Calculated properties

LaCdAsO (P4/nmm)
functional: DFT-PBEsol
lowest zone-center optical phonon frequency (negative if imaginary): 54.11 cm-1

pyrite-type GeN<sub>2</sub> (Pa-3), external pressure of 20 GPa
functional: DFT (LDA)
calculated band gap: 3.13 eV

AuGaSnS<sub>4</sub> (I-4)
functional: mBEEF
remark: doubtful
hole effective mass (harmonic mean over directions): 0.476 mₑ

TaRh (P4/nmm)
functional: DFT (LDA)
formation enthalpy: -0.40 eV per atom

MnCo<sub>2</sub>Ga<sub>3</sub> (P4/mmm)
functional: r²SCAN-L
calculated band gap: 0.00 eV

Sr<sub>2</sub>CaBN<sub>3</sub> (P4/mmm)
functional: vdW-DF3-opt2
formation enthalpy: -1.16 eV per atom

TiPtS<sub>2</sub>Se<sub>2</sub> (P-3m1), external pressure of 3 GPa
functional: DFT (LDA)
atomic volume: 17.6 A^3/atom

ScBiO<sub>3</sub> (Cc), +1.5% (100) biaxial strain
functional: DFT-PBEsol
d<sub>max</sub> from Bi to its first coordination shell: 2.489 angstrom
strain along the (100) plane normal: -0.897 %

ordered Mg<sub>0.5</sub>Zn<sub>1.5</sub>Ag (P6/mmm)
functional: DFT-HSE06
bulk modulus K: 74 GPa

Y<sub>2</sub>Pt<sub>2</sub>Ag (Immm)
functional: DFT-r2SCAN
λ<sub>e</sub>-ph: 0.292
electron mean free path at 300 K: 8.327 nm

TiSnS<sub>4</sub> (P3m1), -1% (0001) biaxial strain
functional: PET-OMat-S+D3(BJ) (machine-learned potential)
remark: without LO-TO splitting
highest-frequency Γ mode without LO–TO splitting: 382 cm-1

ZrV<sub>2</sub>C (Cmcm)
functional: optB88-vdW
N(E) within ~0.2 eV of E<sub>F</sub>: 0.801 states/eV per atom

LaMg<sub>6</sub>In<sub>2</sub> (P4/mmm), lattice fixed to that of SrMg<sub>6</sub>In<sub>2</sub>
functional: DFT-r2SCAN
calculated band gap: 0.00 eV

ordered Mg<sub>1.75</sub>Zn<sub>0.25</sub>Si (P-43m)
functional: HLE17
calculated band gap: 0.00 eV

Br2 Cs2 I4 Th1 (#12)
functional: DFT-r2SCAN
avg. NN distance (I): 3.089 angstrom
avg. NN distance (Br): 2.812 angstrom

Mg<sub>2</sub>NiZn (Fm-3m)
functional: MS2
N(E) within ~0.2 eV of E<sub>F</sub>: 0.377 states/eV per atom
⟨v<sub>F</sub>⟩: 8.639 10⁵ m/s

Nb<sub>2</sub>Ni (Fmmm)
functional: DFT-PBEsol
N(E) within ~0.2 eV of E<sub>F</sub>: 0.813 states/eV per atom
⟨v<sub>F</sub>⟩: 4.551 10⁵ m/s

Al<sub>7</sub>N<sub>2</sub>P<sub>4</sub>As (R3m)
functional: r²SCAN+rVV10
formation enthalpy: -0.67 eV per atom

Fr<sub>2</sub>CdH<sub>4</sub> (I4/mmm)
functional: DFT-HSE06
calculated band gap: 2.27 eV

Nb<sub>3</sub>TiCN<sub>2</sub> (Immm)
functional: HSE03
N(E) within ~0.2 eV of E<sub>F</sub>: 0.409 states/eV per atom

lanthanum cobaltate (LaCoO<sub>3</sub>) (Imma)
functional: BEEF-vdW
atomic volume: 11.5 A^3/atom
measured: LaCoO3 (Pm-3m): volume 11.15 Å³/atom (diffraction)

LiFeCl<sub>4</sub> (I-4)
functional: PET-OMat-S (machine-learned potential)
remark: doubtful: it relaxed to a cell whose proportions differ from the given one's by over 8%
formation enthalpy: -1.32 eV per atom

SbAlNP (P222<sub>1</sub>)
functional: WC
N(E) within ~0.2 eV of E<sub>F</sub>: 0.145 states/eV per atom

CaN<sub>2</sub>Cl<sub>2</sub> (C2/m), +1.6% (001) biaxial strain
functional: G0W0+BSE
energy of the lowest optically active exciton: 7.921 eV
n<sub>BSE</sub>(589 nm): 1.547